Simulation summary

Q: What does PBEsol+D3(BJ) give for a Bi-on-Te substitution (site 2 of 2) in InGa2TeSe2 [P3m1] (1 in every 8 substituted) (remark: doubtful: it includes the strain energy of another functional's geometry)?
A: The ΔE_sub is 1.31 eV.

Q: What does mBEEF give for a neutral Ta vacancy defect (site 2 of 3) in Ta3TiVC5 [R3m] (40-atom supercell) (remark: doubtful: the cells may differ in a second way, such as a distortion that only some of them made, so their differences needn't come from the stated change)?
A: The average DOS within approximately ±0.4 eV of the Fermi level is 0.314 states/eV per atom.

Task: estimate the GGA-PBEsol result for a Ga-on-Al substitution (5-fold site) in Ca2Pt4Al3Si [P-4m2] (1 in every 12 substituted).
Answer: ΔE_sub 0.25 eV

Q: What does GGA-PBEsol give for the (10-10) surface of Hf6PtP2 [P-62m] (19.0 Å film)?
A: The γ_surf is 1.83 J/m².

Task: estimate the r²SCAN result for Pd5Ag3 [Amm2].
Answer: cell volume per atom 15.7 Å3/atom

Task: estimate the rVV10 result for a 2D form of TiSn2S2Se4 [C2/m] (1L nanosheet).
Answer: average DOS within approximately ±0.2 eV of the Fermi level 0.227 states/eV per atom

Q: What does PET-OMat-S (machine-learned potential) give for ZrFeNi3Pd [R3m]?
A: The ΘD (elastic) is 404.4 K.

Q: What does HSE12 give for a Hf-on-Mo substitution (site 2 of 2) in beta′-MoO3 [P21/c] (1 in every 8 substituted) (remark: doubtful)?
A: The theoretical maximum bandgap in the neighbourhood of the Fermi energy is 2.452 eV.
Measurements on undoped MoO3 (orthorhombic layered, Pnma) find a band gap of 3.0 eV.

Task: estimate the HSE result for a neutral Au vacancy (site 2 of 3) in Au5Cu3 [Cmmm] (32-atom cell).
Answer: average DOS within approximately ±0.4 eV of the Fermi level 0.232 states/eV per atom

Q: What does r²SCAN give for the (001) surface of BaCu2Se2 [Pnma] (10.6 Å film)?
A: The electron affinity χ is 2.02 eV.

Task: estimate the GW (G0W0 from PBEsol) result for Si substituting for Be in wurtzite BeO [P63mc] (1 in 24).
Answer: theoretical HOMO-LUMO gap 5.270 eV

Q: What does r2SCAN+rVV10 give for a Fe-on-Sn substitution in a sheet of SnSeTe (1 in every 8 substituted)?
A: The ΔE_sub is 1.08 eV.

Q: What does HISS give for a neutral vanadium-on-Au antisite in V4AuSiC2 [P-6m2] (32-atom supercell)?
A: The average DOS within approximately ±0.4 eV of the Fermi level is 0.439 states/eV per atom.

Q: What does PET-OMat-S (machine-learned potential) give for a neutral Pt vacancy defect (site 3 of 4) in ScFe2Pt9 [P4/mmm] (24-atom simulation cell, with respect to the elemental phases) (remark: not the ground state)?
A: The ΔEf is 1.60 eV.

Q: What does r²SCAN give for a neutral Ge vacancy (site 4 of 7) in Ge7Si4C [Cm] (36-atom cell)?
A: The average DOS within approximately ±0.4 eV of the Fermi level is 0.143 states/eV per atom.

Q: What does GGA-PBEsol give for NaNiO2 [P21/c]?
A: The total magnetic moment per atom is 0.25 Bohr magnetons per atom.

Task: estimate the HISS+SOC result for the (010) surface of LaBiO3 [P21/c] (12.7 Å film) (remark: doubtful: the cells may differ in a second way, such as a distortion that only some of them made, so their differences needn't come from the stated change).
Answer: electron affinity χ 2.12 eV

Q: What does r²SCAN give for Li4OBrCl [Cmcm] (remark: doubtful)?
A: The reciprocal of the direction-averaged inverse hole effective mass is 3.277 m_e.

Task: estimate the SCAN+rVV10 result for RaAg2SnS4 [I222].
Answer: electron effective mass 0.29 m_e

Task: estimate the HSE result for WAs2 [C2/m].
Answer: average DOS within approximately ±0.4 eV of the Fermi level 0.280 states/eV per atom

Q: What does PBEsol+SOC give for cubic VN?
A: The average DOS within approximately ±0.4 eV of the Fermi level is 0.869 states/eV per atom.

Q: What does HSE give for TlHgGaF6 [P312]?
A: The lattice parameter a is 5.748 Å and the c lattice constant is 5.848 Å.

Task: estimate the r²SCAN result for a neutral Se vacancy defect in Ge3SSeTe [Cm] (24-atom simulation cell, with respect to the elemental phases) (remark: doubtful: it includes the strain energy of another functional's geometry).
Answer: ΔEf 2.24 eV

Task: estimate the r²SCAN result for Ti6PtSn2 [P-62m].
Answer: lattice parameter a 7.552 Å and c lattice constant 3.303 Å